A neutral sulfur vacancy (V_S) (next to 3 W) in hexagonal NbW3S4Se4 [P-6m2] (relative to the pure elements, supercell of 36 atoms) was studied in rev-vdW-DF2, where its formation energy E_f equals 3.69 eV.

Within DFT-PBEsol, P substituting for O in La2O [P4/mmm] (1 in 8) is found to have a ΔE_sub of 3.84 eV.

Within DFT-r2SCAN, the orthorhombic YNiGe2 (001) surface [Cmcm] (4.1 Å thick layer) is found to have a work function Φ of 4.35 eV.

cubic tin(IV) sulfide [Pa-3] was studied in DFT-HSE06, where its theoretical energy gap equals 0.00 eV. Measurements on SnS2 (2H polytype, hexagonal layered, P-3m1) find a band gap of 2.25 eV (single crystal, 300 K, FTIR optical absorption).

Within DFT-PBEsol, monoclinic indium orthoniobate [C2/m] is found to have an atomic volume of 14.2 A^3/atom. When InNbO4 (P2/c) is measured, the volume is 11.96 Å³/atom (diffraction).

Within HSE12s, a (110) film of GdPdBi (about 12 Å thick, with Y for the outermost Gd) is found to have a work function Φ of 3.63 eV.

Within DFT (LDA), hexagonal LaZrNi4Ga2 [P-6m2] is found to have a near-Fermi-level density of states (DOS, window half-width ≈ 0.4 eV) of 0.710 states/eV per atom.

Within rev-vdW-DF2, the orthorhombic KLiCu2Cl4 (001) surface [I222] (16.0 Å thick layer) (remark: doubtful: it includes the strain energy of another functional's geometry) is found to have an E_surf of 0.19 J/m2.

Within DFT-HSE06, the orthorhombic caesium peroxide (110) surface [Cmce] (8.0 Å thick layer) is found to have an electron affinity of 0.67 eV.

the monoclinic CaAg3Ga3 (010) surface [P2_1/m] (10.9 Å thick layer) was studied in HSE12s, where its work function Φ equals 3.83 eV.

Antimony replacing selenium (Sb_Se) (next to 3 Cu and 1 Si) in orthorhombic Cu2SiSe3 [Imm2] (1/15 substitution) was studied in SOGGA, where its ΔE_sub equals 1.60 eV.

Nb substituting for Te (6-fold site) in Te4O9 [R-3] (1 in 8) was studied in DD-r2SCANH (remark: doubtful: a missing or small moment may come from starting with too little spin, or none), where its theoretical largest energy gap near the Fermi level equals 3.654 eV, its theoretical highest occupied to lowest unoccupied eigenvalue gap equals 0.000 eV, its net spin magnetic moment per cell equals 0.000 Bohr magnetons and its largest local magnetic moment (spin contribution) equals 0.000 Bohr magnetons.